DFT results

Task: estimate the anisotropic Eliashberg theory in r²SCAN result for the scandium niobium gallium carbide ScNbGaC (P-6m2, hexagonal).
Answer: superconducting temperature by anisotropic Eliashberg theory in r2SCAN 1.9 K

Task: estimate the r²SCAN with the gap of HSE06, with independent particles result for Ti3Sn7O20 (Cmmm).
Answer: film's extinction coefficient k at 248 nm 0.17 and film's refractive index n at 248 nm 2.84

Q: What does r2SCAN give for the gallium sulfide Ga3S4 (Fd-3m, cubic)?
A: The volume is 19 Å³ per atom.

Task: estimate the r²SCAN+rVV10 result for chalcopyrite CuGaS2.
Answer: lattice thermal conductivity along a at 300 K by the Boltzmann equation in r2SCAN 12.04 W/(m K), lattice thermal conductivity along b at 300 K by the Boltzmann equation in r2SCAN 12.04 W/(m K), lattice thermal conductivity along c at 300 K by the Boltzmann equation in r2SCAN 13.53 W/(m K), free path beyond which half of the heat is carried at 300 K by the Boltzmann equation in r2SCAN 230.8 nm, mean lattice thermal conductivity with one isotope of each element at 300 K by the Boltzmann equation in r2SCAN 12.63 W/(m K) and share of the heat-carrying phonons' scattering that is by four-phonon collisions at 300 K by the Boltzmann equation in r2SCAN 14.0 %
Experiment gives it a thermal conductivity of 9.3 W/(m K) (295 K).